Zr3HfO8 in Pmm2; PBEsol; electron effective mass m*: 0.79 m0
Li2O in Fm-3m, +2.4% biaxial strain in the (110) plane; GW (G0W0 from PBE); computed minimum direct band gap: 7.469 eV
Ba3SrNb2O9 in P63/mmc, +0.75% uniaxial strain along [1-100]; PBEsol; V/N: 16.5 A^3/atom; vs experimental value: unstrained Ba3SrNb2O9 (P63/mmc): volume = 16.33 Å³/atom (diffraction)
ilmenite NaSbO₃, +1% (0001) biaxial strain; PBEsol; static dielectric constant ε0: 8.0
hexagonal Ni-Ag-Cu-In compound Ni₃AgCuIn in P-6m2, hexagonal; r2SCAN (remark: doubtful); average DOS within approximately ±0.2 eV of the Fermi level: 0.606 states/eV per atom
rhombohedral barium magnesium vanadium oxide (BaMg₂V₂O₈) in R-3, rhombohedral; r2SCAN; maximum local spin moment: 0.000 μB
tetragonal palladium silicide (Pd₂Si) in I4/mmm, tetragonal; LDA (remark: without LO-TO splitting); top zone-centre optical mode: 340 cm⁻¹
trigonal HgSnSb₂Te₅ in P3m1, trigonal; PW91 (remark: doubtful: it includes the strain energy of another functional's geometry); formation energy per atom: -0.14 eV/atom
KVSO6 in P212121; LDA; a-axis length: 5.326 Å; unit-cell parameter b: 7.945 Å; c-axis length: 10.97 Å; D_calc: 3.121 g/cm^3; average nearest-neighbour interatomic distance: 1.659 Å; d_min(V–first shell): 1.593 Å; vs experimental value: a = 5.477, b = 8.263, c = 11.1 Å (powder, neutron and X-ray diffraction, on the paper's own axes)
α-CsPbBr₃, -1% [110] uniaxial strain; GW (G0W0 from PBE); computed minimum direct band gap: 2.381 eV
HfTi3Si3Ge in Pm; r2SCAN; average DOS within approximately ±0.2 eV of the Fermi level: 0.275 states/eV per atom
orthorhombic GeF₂ in P2₁2₁2₁, orthorhombic; LDA; electron effective mass m*: 1.20 m0